Calculated properties

Q: What does HSE06+D3(BJ) give for a neutral Te-on-S antisite defect (TeS) (site 2 of 2) in Hf3S2Se3Te (space group Cm) (27-atom simulation cell)?
A: The computed width of the largest electronic gap close to E_F is 0.571 eV and the computed occupied-unoccupied gap is 0.571 eV.

Task: estimate the B1WC result for a neutral Ge interstitial (Ge_i) in GeO4V (space group I-4) (30-atom simulation cell) (remark: doubtful).
Answer: computed width of the largest electronic gap close to E_F 1.886 eV

Task: estimate the DFT-HSE06 result for olivine CoO4P (remark: not the ground state).
Answer: computed width of the largest electronic gap close to E_F 2.781 eV, computed occupied-unoccupied gap 2.781 eV and maximum local spin moment 3.167 μB
As measured, it has an ordered moment of 3.1 μB (for Co, neutron powder diffraction).

Task: estimate the DFT-HSE06 result for a neutral As vacancy (VAs) (site 5 of 7) in Al4As7In4P (space group R3m) (48-atom simulation cell).
Answer: computed width of the largest electronic gap close to E_F 0.369 eV and computed occupied-unoccupied gap 0.000 eV

Task: estimate the DFT-HSE06 result for a neutral Cd vacancy (next to 2 S and 2 Se) in MgCd3S3Se (space group Cm) (48-atom cell).
Answer: computed width of the largest electronic gap close to E_F 1.533 eV, total magnetization of the cell 2 μB and maximum local spin moment 0.364 μB

Task: estimate the TASK result for Zn3SSe2 (space group P3m1).
Answer: computed width of the largest electronic gap close to E_F 3.041 eV and computed occupied-unoccupied gap 3.041 eV

Q: What does PBE0 give for a neutral O vacancy (site 1 of 3) in BaGeAs2O8 (space group C2/m) (36-atom cell)?
A: The computed width of the largest electronic gap close to E_F is 4.621 eV and the computed occupied-unoccupied gap is 4.621 eV.

Task: estimate the HISS result for B substituting for C (2-fold site) in CsC2N5 (space group C2/c) (1 in 8) (remark: doubtful).
Answer: computed width of the largest electronic gap close to E_F 3.263 eV